Simulation summary

Compound & Space group & Method & Remark & Result & measured \\
\hline
Cu3TaSeS2Te & Cm & AM05 & - & mean atomic volume 22 Å³/atom & - \\
Pt₃SrP & I4mm & PBEsol & - & mean atomic volume 18 Å³/atom & - \\
GaTi₂C & R3m & PBEsol & - & mean atomic volume 13 Å³/atom & - \\
Sr2CaWO6 & I4/m & PBEsol & - & mean atomic volume 14 Å³/atom & Sr2CaWO6 (P21/c): volume 13.84 Å³/atom (293 K, diffraction) \\
AgPS3 & Immm & PBEsol & - & conduction-band effective mass 0.52 m0 & - \\
AlCuTa₂ & I4/mmm & SevenNet-l3i5 (machine-learned potential) & - & mean atomic volume 16 Å³/atom & - \\
AuMn₂Ge & P4/mmm & HSE03 & - & density of states within about 0.2 eV of the Fermi energy 0.270 states/eV per atom; spin polarisation of the electronic states near the Fermi level 1.89 %; largest single-site spin moment (m_max) 4.426 Bohr magnetons & - \\
ordered Sc₀.₇₅In₀.₂₅N & P4/mmm & PBEsol on HSE06 bands+SOC & - & isotropic average of the electron mobility at T = 300 K 373.7 cm² V⁻¹ s⁻¹; electron mobility perpendicular to the c axis at 300 K 560.5 cm² V⁻¹ s⁻¹; average electron mobility perpendicular to the stress at 300 K 560.5 cm² V⁻¹ s⁻¹ & - \\
HfNH & F-43m & PBEsol & - & mean atomic volume 10 Å³/atom & - \\
LaPd5Al2 & I4/mmm & PET-OMat-S (machine-learned potential) & without LO-TO splitting & top zone-centre optical mode 310 1/cm & - \\
Pb3ZnSTe2Se & Pm & r²SCAN & - & ΔEf -0.5 eV atom⁻¹ & - \\
GaSc4N5 & I4/m & LDA & - & calculated lowest direct band-gap energy E_dir 1.259 eV & - \\